DFT results

When Ni₂FeC₆N₆ (P3̄1m) is calculated with r2SCAN+rVV10, the calculated electronic band gap is 1.88 eV.
We ran hybrid DFT (HSE06) on YCsTe₂ (R3̄m) and found that its calculated electronic band gap is 2.02 eV.
We ran r2SCANh on AlZnLi₃S₄ (P1) and found that its calculated electronic band gap is 4.73 eV.
We ran hybrid DFT (HSE06) on KAlF3 (Fm-3m) and found that its calculated electronic band gap is 4.29 eV.
When Mn₅MgO₈ (I4̄m2) is calculated with r2SCAN+U, the calculated electronic band gap is 1.44 eV.
When AlCuTi (Cmcm) is calculated with DFT (r2SCAN), the calculated electronic band gap is 0.00 eV.
We ran DFT (PBE) on NiYSi₃ (Cmmm) and found that its calculated electronic band gap is 0.00 eV. In experiments on it, the band gap is 0 eV (a metal, no gap).
We ran hybrid DFT (HSE06) on Ni₄Th₃Sb₄ (I4̄2m) and found that its calculated electronic band gap is 0.57 eV.
When alpha-GaLiSiO₄ is calculated with DD-r2SCANH with spin-orbit coupling, the calculated electronic band gap is 8.43 eV.
We ran DD-r2SCANH with spin-orbit coupling on AcNaO₂ (C2/c) and found that its calculated electronic band gap is 5.04 eV.
We ran DD-r2SCANH with spin-orbit coupling on Mg3CdS4 (P-43m) and found that its calculated electronic band gap is 4.81 eV.
We ran r2SCAN+U on Fe₄CoNiO₈ (R3m) and found that its calculated electronic band gap is 1.22 eV.
When Cd₂CaSb₂ (P3̄m1) is calculated with r2SCAN+rVV10, the calculated electronic band gap is 0.56 eV.
When K2Na4(O2)3 (P-6m2) is calculated with hybrid DFT (HSE06), the calculated electronic band gap is 3.49 eV.
We ran hybrid DFT (HSE06) on Rb2BeTe2 (Ibam) and found that its calculated electronic band gap is 3.18 eV.
We ran hybrid DFT (HSE06) on LuAgNa₂Cl₆ (P2₁/c) and found that its calculated electronic band gap is 5.05 eV.